Computed values

Crystal & Symmetry & Case & Method & Remark & Calculated band gap [eV] & observed \\
\hline
In6 Sc5 Ti1 & Immm & - & HISS & - & 0.00 & - \\
Au1 Cl1 Te2(010) surface & Cm & thickness t = 4.0 Å & DFT-HSE06 & doubtful & 0.88 & - \\
Bi1 Si1 Te3 & P-31m & - & HSE06+D3(BJ) & - & 0.84 & Bi1 Si1 Te3 (R-3): band gap = 0.25 eV (infrared absorption edge) \\
Rh4CoNi5 & C2/m & (110) surface, 10.5 Å film & DFT-r2SCAN & - & 0.00 & - \\
Au4 Ta1(110) surface & I4/mmm & thickness t = 6.2 Å & r²SCAN+D3(BJ) & - & 0.00 & - \\
Rb4SSe & R-3m & (11-20) surface, 8.3 Å film & DFT-r2SCAN & - & 1.95 & - \\
CoNiCu3 & - & (11-20) film, about 7 Å thick, with Ru for the outermost Co & DFT-PBEsol & - & 0.00 & - \\
As1 Ga1 Mg1(100) surface & C2 & thickness t = 3.7 Å & DFT-HSE06 & - & 0.20 & - \\